Computed values

InSiTe [#166] by hybrid DFT (HSE06) → theoretical band gap E_g 0.9 eV
(001)-oriented rubidium polyphosphate surface [#62] by r2SCAN+rVV10 → surface energy 0.2 J m⁻²
(001)-oriented BaIn₂Sb₄ surface [#62] by DFT (r2SCAN) → surface energy 0.3 J m⁻²
CuCdSeI [Pna21] by r2SCAN+rVV10 → mass density 5.72 g/cm3, energy above the lowest-energy combination of other phases 81 meV per atom, cohesive energy (E_coh) 2.83 eV per atom
ordered MgGe₀.₅Si₀.₅N₂ [#121] by DFT (r2SCAN) → bulk elastic modulus 182 GPa
HfZrC [#74] by DFT (r2SCAN) → formation energy from the elements -0.8 eV per atom
(110)-oriented YAl₃O₆ surface [#15] by DFT (r2SCAN) → ionization potential 7.4 eV
molybdenum hemicarbide [#162] by DFT (r2SCAN) → formation energy from the elements -0.1 eV per atom [measured: Mo2C (phase not stated): formation enthalpy -10.9 kcal/mol (298 K)]
YCuSb2 [P4/nmm], (112) surface by DFT (r2SCAN) → surface energy 0.8 J m⁻²
ZrNbBe2 [Amm2] by DFT (r2SCAN) → magnetization M 0.0 μ_B/atom
IrBi₂ [#58] by a learned potential, harmonic, on a structure that the potential relaxed and DFT didn't → lowest zone-center optical phonon frequency (MLIP, imaginary shown as negative) 68 1/cm, MLIP highest zone-center phonon frequency without the non-analytical correction 169 1/cm, MLIP-predicted frequency of the softest cell-doubling mode (negative for an unstable mode) -55 1/cm, MLIP minimum phonon frequency ω_min (negative if imaginary, otherwise 0) -55 1/cm, maximum phonon frequency (machine-learning potential) 172 1/cm
ZnIn2SnO6 [R3] by r2SCAN+rVV10 → maximum acousto-optic figure of merit M_2 for longitudinal waves 2.75 10⁻¹⁵ s³/kg, highest value of the Brillouin figure n⁷p²/(ρv) 84.5 10⁻⁹ m² s/kg, pressure coefficient of the mean refractive index -3.31 10⁻³ per GPa, max. stress optical coefficient (SOC) 4.30 per TPa
(170)-oriented VCoB₃ surface [#63], spin polarisation off by DFT (r2SCAN) → work function Φ 4.9 eV
Mg3HgTe4 [P-43m] by an optimally tuned hybrid (PBE-based) → tuned fraction of short-range exact exchange 34.0 %, spatial spread of the Wannier orbital on which the hybrid functional is tuned 7.93 Å²
Ga₃BN₄ [#31] by DFT (r2SCAN) (remark: without LO-TO splitting) → ω_max(Γ) 851 1/cm
(101̄0)-oriented hcp palladium surface [#194] by DFT (r2SCAN) → surface energy 1.6 J m⁻² [measured: Pd (fcc, Fm-3m): mean surface energy 2.1 J/m²]
Ag₂MgSiSe₄ [#82] by DFT (r2SCAN) → volume 25 Å^3/atom
TaAl [#123] by DFT (r2SCAN) → formation energy from the elements -0.3 eV per atom [measured: TaAl (phase not stated): formation enthalpy -19.2 kcal/mol, or -0.416 eV/atom (298 K)]
InSnS₃ [#162] by hybrid DFT (HSE06) → theoretical direct band gap 1.85 eV
CeRu2Si2 [I4/mmm] by DFT (PBEsol) → formation energy from the elements -0.9 eV per atom
Hf₂Ag [#139] by DFT (r2SCAN) → volume 20 Å^3/atom
Fe₃Ni₂ [#123] by DFT (r2SCAN) → magnetization M 1.9 μ_B/atom [measured: Fe0.6Ni0.4 (alloy, Fm-3m): saturation moment per atom 1.8 μB (experimental value quoted from Swartzendruber et al.)]
YGG [#230] by an optimally tuned hybrid with spin-orbit coupling → theoretical band gap E_g 6.2 eV [measured: band gap 6.6 eV (garnet, 298 K)]
Y₁₂Ni₆Cd [#204] by DFT (r2SCAN) → volume 24 Å^3/atom